{"compound": "Br1 H1 I1 Y1", "system": "neutral bromine vacancy in a sheet, 36-atom cell", "method": "r2SCAN+rVV10", "remark": "doubtful: differences from other cells or methods may come from unequal k-meshes, smearings or other settings", "largest spin moment on one atom [μB]": 0.059}
{"compound": "Cu1 In2 Li1 Se4", "space_group": "I-42m", "system": "neutral selenium vacancy, 32-atom cell", "method": "DD-PBE0", "calculated widest gap near the Fermi level [eV]": 0.905, "calculated gap between filled and empty levels [eV]": 0.905, "experiment": "undoped Cu1 In2 Li1 Se4 (alloy, I-42d): band gap = 1.5 eV"}
{"compound": "As4 Au4 Bi1 Pd4 Sb3 Sr4", "space_group": "I4mm", "method": "v2-sregTM", "density of states within about 0.4 eV of the Fermi level [states/eV per atom]": 0.422}
{"compound": "tantalum pentoxide (Ta2O5)", "space_group": "Cmmm", "system": "tin replacing tantalum, 8.33% Sn", "method": "r2SCAN", "calculated widest gap near the Fermi level [eV]": 2.894, "calculated gap between filled and empty levels [eV]": 0.000, "experiment": "undoped Ta2O5 (phase not stated): band gap = 4.0 eV"}
{"compound": "Hf1 O8 Si1 Ti2", "space_group": "Cmm2", "system": "neutral antisite titanium on the hafnium sublattice, 48-atom cell, from the pure elements", "method": "LAK", "remark": "doubtful: it includes the strain energy of another functional's geometry", "formation energy [eV]": 1.1}
{"compound": "Cu1 La1 Rh1 Y1", "space_group": "F-43m", "system": "(110) face, 12.3 Å film", "method": "r2SCAN+SOC", "surface energy [J/m²]": 0.9}
{"compound": "Ag2 In1 Zr1", "space_group": "P4mm", "method": "r2SCAN+D3(BJ)-ATM", "volume [Å³ per atom]": 19}
{"compound": "Al4 Ta1 Ti3", "space_group": "C2/m", "system": "gallium replacing aluminum (site 1 of 2), 1 in 16", "method": "optB88-vdW", "remark": "doubtful: it includes the strain energy of another functional's geometry", "substitution energy [eV]": 0.0}
{"compound": "TiIr2Cu", "space_group": "P4/mmm", "system": "neutral Ir vacancy, 32-atom cell, from the pure elements", "method": "r2SCAN+SOC", "formation energy [eV]": 2.0}
{"compound": "Ag1 Ca3 In2", "space_group": "P4/mmm", "system": "(110) face, 13.1 Å film", "method": "PBEsol", "surface energy [J/m²]": 0.7}
{"compound": "VRh2Ga", "space_group": "I4/mmm", "system": "(100) surface, 7.8 Å film", "method": "r2SCAN", "density of states within about 0.2 eV of the Fermi level [states/eV per atom]": 0.677, "spin polarisation near the Fermi level [%]": 9.47, "largest spin moment on one atom [μB]": 1.964}
{"compound": "Bi2 P1 Ti6", "system": "slab model of the (10-10) surface, about 12 Å thick (on the ordered crystal's own axes)", "method": "v2-sregTM", "remark": "doubtful: the average over energy may be far from the value at the Fermi level itself, and can even change the other way", "density of states within about 0.2 eV of the Fermi level [states/eV per atom]": 0.834}